DFT results

| Formula | Symmetry | Case | experimental value | Functional | Remark | Volume [Å³/atom] |
|---|---|---|---|---|---|---|
| ZrRu2Sb | P4/mmm | - | - | r2SCAN | - | 16.8 |
| trigonal Mg2 S1 Te1 | P3m1 | - | - | AM05 | - | 28.4 |
| monoclinic Br4 I2 K2 Th1 | C2/m | - | - | rVV10 | - | 42.0 |
| monoclinic O8 Se1 Te3 | C2 | P = 2 GPa | O8 Se1 Te3 (P-1) at ambient pressure: volume 14.64 Å³/atom (diffraction) | HSE06 | - | 14.3 |
| tetragonal intermetallic Ti₃HfIn₂ | P4/mmm | - | - | r²SCAN+SOC | - | 19.4 |
| LaZnAl | Imm2 | +2% biaxial strain in the (001) plane | - | PBEsol | - | 22.6 |
| tetragonal barium tungsten sulfide (BaWS₄) | I4₁/a | - | - | PET-MAD-S 1.6 (machine-learned potential) | - | 28.6 |
| tetragonal intermetallic ScTiRh | P4/nmm | - | - | r²SCAN+SOC | - | 17.7 |
| tetragonal cesium potassium sodium sulfide (CsKNa₂S₂) | P4mm | - | - | r2SCAN | - | 28.3 |
| trigonal Se1 Te1 Zn2 | P3m1 | P = 2 GPa | - | PBEsol | - | 24.3 |
| Pb2HgSTe2 | P-3m1 | - | - | r2SCAN | - | 29.9 |
| trigonal As1 In6 P3 Sb2 | P3m1 | - | - | HSE06 | - | 29.1 |
| GeSn5C2 | R3m | - | - | optPBE-vdW | - | 23.2 |
| cubic intermetallic HfPdCuIn | F4̄3m | - | - | r²SCAN+D3(BJ)-ATM+SOC | - | 16.7 |
| tetragonal intermetallic HfIr₂Ga | I4/mmm | biaxial ε∥ = -1.6%, (001) plane | - | r²SCAN+D3(BJ) | - | 15.2 |
| HfO2 | P42/nmc | +2% uniaxial strain along [110] | unstrained HfO2 (P21/c): volume 11.53 Å³/atom (diffraction) | r2SCAN | - | 11.2 |
| rhombohedral Mg5 Se2 Te3 | R3m | - | - | PET-MAD-S 1.6 (machine-learned potential) | - | 30.6 |
| monoclinic Ge1 Si3 | Cc | uniaxial [100] strain of +1.5% | - | PET-OMat-S (machine-learned potential) | - | 19.3 |
| monoclinic Hg2 S1 Te3 Zn2 | Pm | P = 2 GPa | - | r2SCAN | - | 28.3 |
| Sc3Ni2Pt | P-3m1 | - | - | LDA | - | 15.4 |
| tetragonal intermetallic VCuGa₂ | P4/mmm | - | - | BLYP | - | 14.6 |
| orthorhombic intermetallic Ca₂RhCuGa | Imm2 | P = 2 GPa | - | HSE06 | - | 20.4 |
| tetragonal intermetallic Mg₂Y₂AgAu₃ | I4mm | - | - | PBEsol | - | 20.1 |
| trigonal C2 Sb2 Ti3 V1 | P3m1 | - | - | r2SCAN | - | 14.5 |
| tetragonal intermetallic MoIr | P4/mmm | - | MoIr (Pmma): volume 14.64 Å³/atom (diffraction) | LDA | - | 14.4 |
| rhombohedral scandium copper selenide (ScCuSe₂) | R3̄m | - | - | HSE06 | - | 25.3 |
| InAu2ZnGa | P3m1 | - | - | HSE03 | doubtful: it relaxed to a cell whose proportions differ from the given one's by over 8% | 19.9 |
| tetragonal titanium chromium nitride (TiCrN) | P4/nmm | - | - | PET-OMat-S (machine-learned potential) | - | 10.5 |
| MgAl2SeSTe2 | P1 | - | - | LDA | - | 26.8 |
| tetragonal intermetallic CaMg₃La₂ | P4/mmm | - | - | HSE06 | - | 31.8 |
| monoclinic gallium bismuth sulfide (GaBiS₃) | P2₁/m | - | - | PBEsol | - | 23.3 |
| triclinic Cl4 I2 In1 Na3 | P1̄ | - | - | PBEsol | - | 29.1 |